With r2SCAN meta-GGA, we obtain for orthorhombic AlV2 (space group Cmcm) (ε_biax = +3% in the (010) plane) a volume of 14.1 Å³/atom. Calculations on rhombohedral AlGaN2 (space group R3m) (ε_biax = +3.6% in the (0001) plane) with DFT (PBEsol) yield a volume of 11.6 Å³/atom. With TM, we obtain for Li3NbS3Te (space group R3m) (+1% biaxial strain in the (0001) plane) a volume of 27.8 Å³/atom. Calculations on monoclinic Al4AuMg (space group C2/m) with EAM (force field) yield a volume of 17.5 Å³/atom. With rVV10, we obtain for rhombohedral antimony tritelluride (space group R-3m) a volume of 34.1 Å³/atom. As measured, Sb2Te3 (R-3m) has a volume of 31.97 Å³/atom (302 K, diffraction). Calculations on Mo3C2 (space group C2/m) with r2SCAN meta-GGA yield a volume of 11.6 Å³/atom. With DFT (PBEsol), we obtain for rhombohedral AlAuTe2 (space group R-3m) a volume of 29.1 Å³/atom. With vdW-DF-C09, we obtain for orthorhombic AuCaRbS2 (space group Cmme) (remark: doubtful: it relaxed to a cell whose proportions differ from the given one's by over 8%) a volume of 27.7 Å³/atom. Calculations on monoclinic At2BaCaH2O2 (space group Cm) with PET-MAD-S 1.6 (machine-learned potential) yield a volume of 26.1 Å³/atom. Calculations on rhombohedral As4Ga4InP (space group R3m) (at 2 GPa) with r2SCAN+D4 yield a volume of 22.5 Å³/atom. Calculations on tetragonal F4Rb2V (space group I4/mmm) with PET-OMat-S (machine-learned potential) yield a volume of 18.3 Å³/atom. With rigid-ion Morse (force field), we obtain for Mg3ZnO4 (space group P4/nmm) (-1.5% biaxial strain in the (001) plane) a volume of 9.2 Å³/atom. Calculations on orthorhombic antimony(III) selenide (under uniaxial strain of -1% in the [001] direction) with r2SCAN+D3(BJ) yield a volume of 27.6 Å³/atom. In experiments on unstrained Sb2Se3 (Pnma), the volume is 27.09 Å³/atom (diffraction). With vdW-DF2, we obtain for rhombohedral InNZr2 (space group R3m) a volume of 18.9 Å³/atom. With r2SCAN meta-GGA, we obtain for HgTlInSnI4 (space group Cm) a volume of 39.3 Å³/atom. With DFT (PBEsol), we obtain for orthorhombic Cd2HgMg2S5 (space group Imm2) a volume of 23.9 Å³/atom.